triclinic NaVOH3 [P-1], cell parameters taken from NaNbOH3 | WC | largest on-site spin moment 1.058 μ_B
tetragonal Ca2ZrSnO6 (calcium zirconium tin oxide) [P4/mmm] | HSE06@PBE | calculated E_gap 4.46 eV
InAlSb2 [R3m] | PBE | average volume per atom 33.2 Å³/atom
anatase (titanium dioxide), -3% biaxial strain parallel to (110) | HSE06 | calculated lowest direct bandgap 3.773 eV; vs measured: unstrained TiO2 (anatase, I41/amd): smallest direct gap = 3.5 eV
tetragonal PZT 50/50 [P4mm] | PBE | calculated E_gap 1.77 eV
tetragonal Sr2PNbO6 [P4/mmm] | SevenNet-l3i5 (machine-learned potential) | isotropic shear modulus μ (Hill approximation) 74.90 GPa | Young's modulus (Voigt–Reuss–Hill average) 192.8 GPa | elastic stiffness coefficient c11 281.6 GPa | elastic stiffness coefficient c12 88.42 GPa | elastic stiffness coefficient c13 84.38 GPa | elastic stiffness coefficient c33 282.2 GPa
hexagonal Sc5AlN6 (scandium aluminum nitride) [P-6m2] | PBE | hole effective mass (harmonic mean over directions) 0.362 m₀
trigonal ordered Cd0.5Zn0.5Te [P3m1] | WC | average volume per atom 31.1 Å³/atom
hexagonal ordered Hf0.5Zr0.5 [P-6m2], pressurized to 3 GPa | PET-OMAD-S (machine-learned potential) | average volume per atom 21.4 Å³/atom
hexagonal B4N3Sb [P-6m2] | PET-MAD-S 1.6+D3(BJ) (machine-learned potential) (remark: doubtful: it relaxed to a cell whose proportions differ from the given one's by over 8%) | E_f 1.19 eV atom⁻¹
CdO [F-43m], -1% biaxial strain in the (110) plane | PBEsol | lowest q = 0 optical phonon frequency ν_opt (minus sign if imaginary) 336.6 cm⁻¹
monoclinic Sn2WO5 (tin tungsten oxide) [C2/m] | PBE | m_e* 0.83 m₀
CoPdSi4 [R-3m] | PBEsol (remark: doubtful: the average over energy may be far from the value at the Fermi level itself, and can even change the other way) | density of electronic states g(E) within roughly 0.4 eV on either side of the Fermi level 0.232 states/eV per atom
cubic copper [Fm-3m] | EAM (force field) | average volume per atom 11.8 Å³/atom; vs measured: volume = 11.81 Å³/atom (diffraction)
monoclinic Sc3In2AlN6 (scandium indium aluminum nitride) [C2/m], -0.8% biaxial strain parallel to (001) | MACE-MPA-0+D3(BJ) (machine-learned potential) | E(ε) − E(0) 1.768 meV per atom | average in-plane stress (σ_xx + σ_yy)/2 (tensile > 0) -3.208 GPa
trigonal AuSbSe2 [P3m1] | PBE | lattice parameter along the a axis 4.713 Å | lattice constant c 6.313 Å | calculated density 6.519 g/cc | ⟨d_NN⟩ 2.600 Å
CdZnH2F2 [Cmmm], at 10 GPa | PBE | calculated E_gap 0.52 eV
rhombohedral ordered AlP0.75As0.25 [R3m], [1-100], [0001] shear strain component = +6.75% | PBE | lowest q = 0 optical phonon frequency ν_opt (minus sign if imaginary) 65.79 cm⁻¹ | relative permittivity ε_r (electronic contribution, averaged over directions) 8.540 | long-wavelength refractive index n_∞ averaged over polarisation directions 2.922
monoclinic ordered Sc0.75Ga0.25N [C2/m] | PBEsol (remark: doubtful) | static ε_r 55.8
TiSnS4 (titanium tin sulfide), 2D slab, biaxially strained in plane by +1.5% | PBE (remark: without LO-TO splitting) | highest Γ-point phonon frequency 341 cm⁻¹
hexagonal Be2AlN2Cl [P-6m2] | PBEsol | calculated E_gap 0.73 eV
tetragonal Hg2Sn2SeTe3 [P4/mmm] | r2SCAN | density of electronic states g(E) within roughly 0.2 eV on either side of the Fermi level 0.349 states/eV per atom
orthorhombic niobium pentachloride [Cmcm] | PET-OMat-S (machine-learned potential) (remark: doubtful: it includes the strain energy of another functional's geometry) | E_f -1.02 eV atom⁻¹; vs measured: NbCl5 (monoclinic, C2/m): formation enthalpy = -797.5 kJ/mol (298 K)
triclinic In4Al2B2Sb3As5 [P1] | PET-OMAD-S+D3(BJ) (machine-learned potential) | E_f 0.09 eV atom⁻¹
rhombohedral Ag3BiO3 (silver bismuth oxide) [R3c] | MACE-MPA-0 (machine-learned potential) | lowest q = 0 optical phonon frequency ν_opt (minus sign if imaginary) 30.42 cm⁻¹
trigonal PbSiC2 [P3m1], ε_biax = -1.5% in the (10-10) plane, all other strains zero | PBE | E(ε) − E(0) 7.382 meV per atom | average in-plane stress (σ_xx + σ_yy)/2 (tensile > 0) -5.703 GPa
orthorhombic SnGeSi2O8 [Immm], +2% axial strain in the [100] direction | LAK | calculated E_gap 3.28 eV
cubic cuprous oxide [Pn-3m] | PBEsol+D3 | elastic stiffness coefficient c11 125.5 GPa | elastic stiffness coefficient c12 130.4 GPa | elastic stiffness coefficient c44 -13.64 GPa; vs measured: C11 = 116.5 GPa (pulse-echo), C12 = 105 GPa, C44 = 10.9 GPa (4 K, ultrasonic pulse echo)
chalcopyrite copper gallium diselenide, pressurized to 6 GPa | PBEsol | lowest q = 0 optical phonon frequency ν_opt (minus sign if imaginary) 50.01 cm⁻¹
3C-SiC [F-43m] | PBEsol | E − E(P63mc) 1.19 meV per atom
NiFe [P-6m2] | PBEsol (remark: doubtful) | density of electronic states g(E) within roughly 0.2 eV on either side of the Fermi level 0.857 states/eV per atom
monoclinic ordered CdS0.25Se0.75 [Cm] | r2SCAN+D3(BJ)-ATM (remark: doubtful: it includes the strain energy of another functional's geometry) | E_f -0.77 eV atom⁻¹